Simulation summary

orthorhombic Bi2Pb3S6 (Cmcm) was studied in optB88-vdW, where its cell length a equals 4.121 angstrom, its b equals 13.570 angstrom and its unit cell dimension c equals 20.831 angstrom. In the lab, Bi2Pb3S6 (Cmcm) shows a = 4.09, b = 13.58, c = 20.51 Å (diffraction, on the paper's own axes).
Within r²SCAN+U, spinel Mn2ZnO4 (remark: with HSE06's ε∞) is found to have a highest zone-centre mode frequency (LO/TO splitting included) of 727 1/cm.
Within DFT-PBE, monoclinic V2Ba2Te2O11 (P21/m) is found to have a cell length a of 7.659 angstrom, a b of 7.778 angstrom, a unit cell dimension c of 9.751 angstrom and a lattice angle β of 93.99 degrees.
cementite (Fe3C) (Pnma) was studied in BEEF-vdW, where its m_spin(Fe) equals 2.03 Bohr magnetons.
Within DFT-PBEsol, orthorhombic FeGdO3 (Pnma) is found to have a heat of formation of -2.4 eV per atom. Experiment gives it a formation enthalpy of -1370 kJ/mol (compiled experimental thermochemistry).
calcite-type MnCO3 was studied in r²SCAN+D3 (remark: D3 may have made this false), where its single-crystal elastic constant C33 equals 128 GPa, its single-crystal elastic constant C44 equals 44.2 GPa and its single-crystal elastic constant C66 equals 63.5 GPa. Experiment gives it a C33 of 133 GPa (Brillouin scattering), a C44 of 44.5 GPa (Brillouin scattering) and a C66 of 66 GPa (Brillouin scattering).
tetragonal SnZnSb2 (I-42d) (based on the r²SCAN-rVV10 crystal structure) was studied in r²SCAN+rVV10 with independent particles and G0W0's gap, where absorption reaches 1 per μm, where its calculated optical band gap equals 0.57 eV. In the lab, it shows a band gap of 0.4 eV (chalcopyrite, 298 K).
NbGdBa2O6 double perovskite (I4/m) was studied in DFT-PBEsol, where its heat of formation equals -3.2 eV per atom.
Within DFT (LDA), cubic Gd2O3 is found to have a cell length a of 10.622 angstrom. As measured, it has a = 10.815 Å (single crystal, 300 K, single-crystal X-ray diffraction).
Within B3LYP, Gd4GaSbS9 (Aea2) (on the r2SCAN structure) is found to have a calculated smallest direct gap of 3.60 eV. Experimentally, Gd4GaSbS9 (Aea2) has a band gap of 2.41 eV (orthorhombic).
Within B3LYP, La4Cu6MnS10 (P-1) is found to have a cell length a of 6.795 angstrom, a b of 7.410 angstrom, a unit cell dimension c of 8.971 angstrom, a unit cell angle ∠(b, c) of 83.69 degrees, a lattice angle β of 74.67 degrees and a γ of 89.78 degrees.
Within BLYP, C15 Mo2Zr is found to have a single-crystal elastic constant C33 of 224 GPa, a single-crystal elastic constant C44 of 52.5 GPa and a single-crystal elastic constant C66 of 52.5 GPa.
orthorhombic RhCeAs (Pnma) was studied in RPBE, where its K0 equals 96 GPa. In the lab, RhCeAs (Pnma) shows a bulk modulus of 70 GPa (250 K, synchrotron powder XRD in a diamond anvil cell to 2.5 GPa).
tetragonal Ir2EuSi2 (I4/mmm) was studied in r²SCAN0, where its heat of formation equals -1.1 eV per atom.
wurtzite BeO (P63mc) was studied in r²SCAN+rVV10, where its heat of formation equals -3.0 eV per atom. Measurements on BeO (P63mc) find a formation enthalpy of -609.4 kJ/mol (298 K).
Li2TiGeO5 (P4/nmm) was studied in DFT-r2SCAN, where its electronic dielectric constant equals 3.49.
filled skutterudite CeFe4P12 (Im-3) was studied in PBE+U, where its total magnetic moment per atom equals 0.0 μB per atom.
orthorhombic Lu7CsSe11 (Cmce) was studied in vdW-DF-cx, where its cell length a equals 15.765 angstrom, its b equals 13.767 angstrom and its unit cell dimension c equals 19.396 angstrom. In experiments on Lu7CsSe11 (Cmce), a = 15.849, b = 13.858, c = 19.509 Å (293 K, diffraction, on the paper's own axes).
rock salt YbTe was studied in PBE0, where its G_iso equals 26.7 GPa, its effective isotropic Young modulus Y equals 65.0 GPa, its polycrystalline Poisson's ratio ν equals 0.219, its single-crystal elastic constant C11 equals 93.1 GPa, its single-crystal elastic constant C12 equals 11.2 GPa and its single-crystal elastic constant C13 equals 11.2 GPa.
Within HSE06+D3, LiBaF3 (Pm-3m) is found to have a cell length a of 3.944 angstrom. As measured, LiBaF3 (Pm-3m) has a = 3.996 Å (inverse cubic perovskite, X-ray powder diffraction).
rhombohedral B4C was studied in r²SCAN0, where its TD equals 1500 K. As measured, B4C (R-3m) has a Debye temperature of 1300 K (rhombohedral).
Within r²SCAN+D3, C15 Cr2Zr (Fd-3m) is found to have a m_spin(Cr) of 2.34 Bohr magnetons.
Within OFR2, Cu2NiSn (Fm-3m) is found to have a cell length a of 5.971 angstrom. In experiments on it, a = 5.984 Å (D0_3).
Within RPBE, orthorhombic MgBaF4 (Cmc21) is found to have a static dielectric constant ε0 of 14. Experimentally, MgBaF4 (Cmc21) has a static permittivity of 10 (film).